PBEsol run on MoAl5 (P6_322) (remark: without LO-TO splitting) finished: maximum zone-center phonon frequency (no LO-TO splitting) = 410 cm-1
SCAN run on cubic lithium sulfide (remark: without LO-TO splitting) finished: maximum zone-center phonon frequency (no LO-TO splitting) = 394 cm-1 [measured: highest zone-centre phonon = 373 cm⁻¹ (powder, Raman spectroscopy)]
PBEsol run on In2NP (R3m) (remark: without LO-TO splitting) finished: maximum zone-center phonon frequency (no LO-TO splitting) = 485 cm-1
rSCAN run on HfSiC2 (P3m1) (remark: without LO-TO splitting) finished: maximum zone-center phonon frequency (no LO-TO splitting) = 800 cm-1
LDA run on rock-salt NaBr (Fm-3m), at 2 GPa (remark: without LO-TO splitting) finished: maximum zone-center phonon frequency (no LO-TO splitting) = 181 cm-1 [measured: NaBr (Fm-3m): highest zone-centre phonon = 135 cm⁻¹ (film, far-infrared transmission)]
PBEsol run on TaW3 (Pm-3m) (remark: without LO-TO splitting) finished: maximum zone-center phonon frequency (no LO-TO splitting) = 197 cm-1
PET-OMAD-S (machine-learned potential) run on NiRu (P4/mmm) (remark: without LO-TO splitting) finished: maximum zone-center phonon frequency (no LO-TO splitting) = 251 cm-1
PET-OMAD-S (machine-learned potential) run on YTlTe2 (R-3m) (remark: without LO-TO splitting) finished: maximum zone-center phonon frequency (no LO-TO splitting) = 176 cm-1
MACE-MPA-0 (machine-learned potential) run on B32 NaIn, (001)-plane biaxial strain: +1.2% (remark: without LO-TO splitting) finished: maximum zone-center phonon frequency (no LO-TO splitting) = 160 cm-1
PBEsol run on NiAgIr2 (P4/mmm) (remark: without LO-TO splitting) finished: maximum zone-center phonon frequency (no LO-TO splitting) = 239 cm-1
PET-OMat-S (machine-learned potential) run on NiAgIn2 (Fm-3m) (remark: without LO-TO splitting) finished: maximum zone-center phonon frequency (no LO-TO splitting) = 131 cm-1
LDA run on Al3P2As (Imm2) (remark: without LO-TO splitting) finished: maximum zone-center phonon frequency (no LO-TO splitting) = 440 cm-1
PET-OMat-S (machine-learned potential) run on ZrNbCN (I41md) (remark: without LO-TO splitting) finished: maximum zone-center phonon frequency (no LO-TO splitting) = 603 cm-1
SevenNet-0 (machine-learned potential) run on HfTi2N3 (P-3m1) (remark: without LO-TO splitting) finished: maximum zone-center phonon frequency (no LO-TO splitting) = 545 cm-1
PBEsol run on chalcopyrite CuGaSe2 (I-42d) (remark: without LO-TO splitting) finished: maximum zone-center phonon frequency (no LO-TO splitting) = 243 cm-1 [measured: highest zone-centre phonon = 273 cm⁻¹ (chalcopyrite, single crystal, E mode, Raman)]
PBEsol run on zinc-blende aluminum phosphide, (001)-plane biaxial strain: -0.5% (remark: without LO-TO splitting) finished: maximum zone-center phonon frequency (no LO-TO splitting) = 439 cm-1 [measured: unstrained AlP (zincblende, F-43m): zone-centre TO phonon = 439.4 cm⁻¹ (single crystal)]
PBEsol run on InAl2As3 (P3m1) (remark: without LO-TO splitting) finished: maximum zone-center phonon frequency (no LO-TO splitting) = 363 cm-1
r2SCAN run on hcp lutetium (remark: without LO-TO splitting) finished: maximum zone-center phonon frequency (no LO-TO splitting) = 127 cm-1
PBEsol run on YAuO2 (P6_3/mmc) (remark: without LO-TO splitting) finished: maximum zone-center phonon frequency (no LO-TO splitting) = 684 cm-1
SevenNet-l3i5 (machine-learned potential) run on AuCd (P63/mmc) (remark: without LO-TO splitting) finished: maximum zone-center phonon frequency (no LO-TO splitting) = 148 cm-1
r2SCAN run on TaNbP2 (P-6m2) (remark: without LO-TO splitting) finished: maximum zone-center phonon frequency (no LO-TO splitting) = 398 cm-1
PBEsol run on InScN2 (R3m) (remark: without LO-TO splitting) finished: maximum zone-center phonon frequency (no LO-TO splitting) = 587 cm-1
PBEsol run on CaPd2Ge2 (I4/mmm) (remark: without LO-TO splitting) finished: maximum zone-center phonon frequency (no LO-TO splitting) = 235 cm-1
PET-OMAD-S (machine-learned potential) run on calcium tungstate (CaWO4) (I4_1/amd) (remark: without LO-TO splitting) finished: maximum zone-center phonon frequency (no LO-TO splitting) = 956 cm-1 [measured: CaWO4 (I41/a): highest zone-centre phonon = 910 cm⁻¹ (spontaneous Raman)]